DFT results

Q: What does rev-vdW-DF2 give for a 2D sheet of SnPtS2Se2 [P2/m] (layer count 1)?
A: The VBM depth below vacuum is 5.6 eV.

Q: What does DFT-PBEsol give for a neutral O vacancy (3-fold site) in ZnCdTi2O6 [R3] (40-atom cell, from the pure elements)?
A: The defect formation enthalpy ΔHf is 4.7 eV.

Q: What does DFT-r2SCAN give for Hf on the Zr site in ZrCuSi2 [P4/nmm] (x_Hf = 25%)?
A: The N(E) within ~0.4 eV of EF is 0.348 states/eV per atom.

Q: What does r2SCAN+D3(BJ) give for Bi on the Sn site (site 2 of 2) in TiSn2S3Se3 [P3m1] (1-in-8 replacement) (remark: doubtful: the moment doesn't fit the electron count, so bands are partly filled on this k-mesh)?
A: The total spin moment ms of the cell is 0.556 μB and the highest spin moment of any atom is 0.056 μB.

Q: What does PET-OMat-S (machine-learned potential) give for Ta2WNbMo2C3N3 [Cm]?
A: The heat of formation is -0.5 eV/atom.

Q: What does PET-OMat-S (machine-learned potential) give for the (0001) surface of hexagonal WSi2 [P6222] (8.9 Å film)?
A: The γ_surf is 1.7 J m-2.

Task: estimate the DFT (LDA) result for a sheet of LiO4I [I41/a] (5 layers).
Answer: conduction-band effective mass 0.63 mₑ

Q: What does DFT-PBE give for Ti substituting for Nb in NaNbO3 [R3c] (1 in 8)?
A: The calculated widest gap in the density of states around EF is 2.422 eV and the calculated highest occupied to lowest unoccupied eigenvalue gap is 0.000 eV.
Measurements on NaNbO3 (Pbcm) find an optical gap of 3.5 eV (at an unstated temperature, by electron energy-loss spectroscopy, on a polycrystal).